Simulation summary

compound	space group	case	method	remark	result	experimental value
NiY<sub>2</sub>P(110)	Amm2	thickness t = 8.3 Å	MGGAC	-	electron work function 3.09 eV	-
BaNb7O9	P4/mmm	-	HSE	-	N(E) within ~0.4 eV of E<sub>F</sub> 0.167 states/eV per atom	-
SrInBi2	P4/mmm	neutral In interstitial, 32-atom cell	GGA-PBEsol	-	N(E) within ~0.4 eV of E<sub>F</sub> 0.456 states/eV per atom	-
AlAu	P4/nmm	-	rMS-RPBEl	doubtful: it includes the strain energy of another functional's geometry	formation energy per atom -0.47 eV/atom	AlAu (β): formation enthalpy -77.4 kJ/mol
Zn<sub>2</sub>Ca<sub>2</sub>Sr(100)	I4/mmm	thickness t = 9.8 Å	DFT-LDA	doubtful: it includes the strain energy of another functional's geometry	surface energy per unit area 0.53 J m-2	-
Bi<sub>2</sub>Y<sub>6</sub>Sb<sub>3</sub>Te	P-1	tungsten replacing antimony (site 1 of 2), 1 out of 9	r²SCAN+SOC	doubtful: it includes the strain energy of another functional's geometry	substitution energy 7.18 eV	-
SnPdS<sub>4</sub>	C2/m	neutral sulfur interstitial, supercell of 36 atoms	r²SCAN+D3(BJ)	-	calculated largest gap near E<sub>F</sub> 0.375 eV; calculated occupied-unoccupied gap 0.375 eV	-
Pb<sub>3</sub>O<sub>4</sub>(100)	Pbam	thickness t = 17.0 Å	r²SCAN	-	E<sub>vac</sub> − E<sub>VBM</sub> 6.24 eV	-
BaGdO3	R-3c	(10-10) surface, 3.6 Å film	GGA-PBEsol	doubtful: the cells may differ in a second way, such as a distortion that only some of them made, so their differences needn't come from the stated change	calculated bandgap 0.00 eV	-
CoTa<sub>4</sub>Si	I422	neutral tantalum on the silicon site, supercell of 24 atoms	GGA-PBEsol	-	N(E) within ~0.4 eV of E<sub>F</sub> 0.846 states/eV per atom	-
IrCs<sub>2</sub>Cl<sub>4</sub>Br<sub>2</sub>(101)	I4/mmm	thickness t = 11.9 Å	MACE-MPA-0 (machine-learned potential)	-	surface energy per unit area 0.08 J m-2	-
full-Heusler SnNi<sub>2</sub>Nb	-	gallium replacing tin, 1 out of 8	r²SCAN	doubtful	N(E) within ~0.4 eV of E<sub>F</sub> 0.516 states/eV per atom	-
Rh<sub>2</sub>V<sub>3</sub>Ta<sub>3</sub>	R32	-	MACE-MPA-0 (machine-learned potential)	-	average volume per atom 15.4 Å^3/atom	-
tetragonal MoSrO<sub>4</sub>	-	titanium replacing molybdenum, 1 out of 4	PBEsol+SOC	-	net spin magnetisation per cell 2 Bohr magnetons; max. atomic spin moment m<sub>s</sub> 0.522 Bohr magnetons; largest orbital moment magnitude on any atom 0.005 Bohr magnetons	-
In<sub>5</sub>Cu<sub>3</sub>Ni<sub>2</sub>	Cm	-	MACE-MPA-0 (machine-learned potential)	-	formation energy per atom -0.06 eV/atom	-
InRh<sub>2</sub>Y<sub>2</sub>	Immm	-	WC	-	N(E) within ~0.2 eV of E<sub>F</sub> 0.622 states/eV per atom	-
NiO2	R-3m	sheet, 4 layers	HSE12	-	electron band mass 0.74 m₀	-
ScSr<sub>2</sub>O<sub>3</sub>F	P4/nmm	-	GGA-PBEsol	-	incompressibility 103 GPa	-
Co<sub>3</sub>Ru<sub>3</sub>W<sub>2</sub>	P-6m2	neutral missing tungsten atom (site 1 of 2), supercell of 24 atoms	r²SCAN	-	N(E) within ~0.4 eV of E<sub>F</sub> 0.927 states/eV per atom; spin polarisation near the Fermi level -29.92 %; net spin magnetisation per cell 13.85 Bohr magnetons; max. atomic spin moment m<sub>s</sub> 1.677 Bohr magnetons	-
Zn<sub>4</sub>Hg<sub>3</sub>Te<sub>7</sub>	Cm	silver replacing zinc (site 1 of 4), 1 out of 12	GGA-PBEsol	-	substitution energy 0.91 eV	-
V7Ru	I4/mmm	(100) surface, 10.5 Å film	r²SCAN+SOC	doubtful: it includes the strain energy of another functional's geometry	surface energy per unit area 2.83 J m-2	-
Mo<sub>4</sub>ZrHfO<sub>16</sub>	Pm	-	PBEsol+U	doubtful: it includes the strain energy of another functional's geometry	mixing energy relative to ZrMo<sub>2</sub>O<sub>8</sub> and HfMo<sub>2</sub>O<sub>8</sub> in the Pmn21 structure 0.067 meV per atom	-
Al<sub>3</sub>Cu<sub>2</sub>NiY<sub>3</sub>(10-10)	P-62m	thickness t = 6.0 Å	GGA-PBEsol	-	electron work function 2.92 eV	-
In<sub>2</sub>AsSb	I-42d	-	B3LYP	doubtful: the run may have ended in a false, metastable or unconverged electronic or spin state	calculated largest gap near E<sub>F</sub> 0.322 eV; calculated occupied-unoccupied gap 0.322 eV	InAs0.50Sb0.50 (alloy, zinc blende, F-43m): band gap 0.11 eV (film, 5 K, magneto-infrared transmission)
Cd<sub>2</sub>MgTe<sub>3</sub>	P3m1	bismuth replacing tellurium (site 3 of 6), 1 out of 18	GGA-PBEsol	doubtful: the moment doesn't fit the electron count, so bands are partly filled on this k-mesh	net spin magnetisation per cell 0.555 Bohr magnetons; max. atomic spin moment m<sub>s</sub> 0.111 Bohr magnetons	-
Sc4InSnC2	P-6m2	(11-20) surface, 5.0 Å film	SevenNet-0 (machine-learned potential)	-	surface energy per unit area 1.30 J m-2	-
Pd<sub>2</sub>CaSiP(100)	I4mm	thickness t = 4.1 Å	GGA-PBEsol	-	N(E) within ~0.2 eV of E<sub>F</sub> 0.461 states/eV per atom	-
Cr<sub>3</sub>VZr<sub>2</sub>Nb<sub>6</sub>	Cmmm	-	SOGGA11	doubtful: it includes the strain energy of another functional's geometry	formation energy per atom 0.12 eV/atom	-
Ni<sub>3</sub>PdSe<sub>6</sub>	R3	neutral missing nickel atom (site 3 of 3), 30-atom supercell, referenced to the pure elements	HSE	doubtful: it includes the strain energy of another functional's geometry	formation energy 1.37 eV	-
NiMgSi(010)	Pnma	thickness t = 11.9 Å	PET-OMat-S (machine-learned potential)	-	surface energy per unit area 1.32 J m-2	-
NaLiZnSe2	C2/m	-	HSE	-	calculated bandgap 2.76 eV	-
tetragonal CeCo2Ge2 (100)	I4/mmm, No. 139	d_slab = 4.0 Å	r²SCAN	-	max. atomic spin moment m<sub>s</sub> 0.000 Bohr magnetons	-